1. rock-salt SrTe, +2.4% uniaxial deformation along [001]: GW (G0W0 from PBE) calculated min. direct gap 3.711 eV; vs experimental value: unstrained SrTe (Fm-3m): smallest direct gap = 3.6 eV (optical spectroscopy)
2. monoclinic ScIn₃O₆ in Cm, no. 8, at the lattice parameters of ScGa₃O₆: DFT-PBEsol calculated min. direct gap 1.367 eV
3. K2TaNbO6 in Fm-3m: SCAN calculated min. direct gap 2.129 eV
4. rhombohedral InGa₃O₆ in R3, no. 146, +2.4% (0001) biaxial strain, out-of-plane dimension fixed: PBE+D3(BJ) calculated min. direct gap 1.840 eV; vs experimental value: In0.5Ga1.5O3 (alloy, monoclinic beta-Ga2O3 type (dominant), C2/m): band gap = 4.55 eV (film)
5. Be2Zn2S3Se in P3m1: HSE06@PBE calculated min. direct gap 3.127 eV
6. cubic perovskite PbSnO₃: GW (G0W0 from PBE) calculated min. direct gap 3.417 eV; vs experimental value: PbSnO3 (Fd-3m): band gap = 2.8 eV (powder, UV-vis diffuse reflectance)
7. orthorhombic MgHf₂O₅ in Cmcm, no. 63, -2.4% uniaxial deformation along [010]: LAK calculated min. direct gap 5.678 eV
8. monoclinic Ga₃AlN₄ in Pm, no. 6, ε_biax = -0.75% in the (001) plane: GW (G0W0 from PBE) calculated min. direct gap 3.748 eV; vs experimental value: Ga3AlN4 (alloy, P63mc): band gap = 3.95 eV (film, 106 nm, 300 K, spectroscopic ellipsometry)
9. hexagonal BaSe in P6₃/mmc, no. 194, under a pressure of 0.5 GPa, starting symmetry P63/mmc: DFT-PBEsol calculated min. direct gap 1.909 eV; vs experimental value: BaSe (NaCl structure, Fm-3m) at ambient pressure: smallest direct gap = 3.66 eV (2 K, at X)
10. LaLuO3 in P3m1: WC calculated min. direct gap 4.267 eV; vs experimental value: LaLuO3 (perovskite, Pnma): optical gap = 5.6 eV
11. GeSi5N8 in Pm, +1% uniaxial strain along [010]: DFT (LDA) calculated min. direct gap 4.049 eV
12. CuPt-ordered Ga₂PAs, +0.5% uniaxial deformation along [112̄0]: HSE06@PBE calculated min. direct gap 1.468 eV; vs experimental value: GaP0.5As0.5 (alloy, F-43m): smallest direct gap = 2.04 eV (polycrystal, 1e+17 carriers per cm³, 300 K, electroreflectance)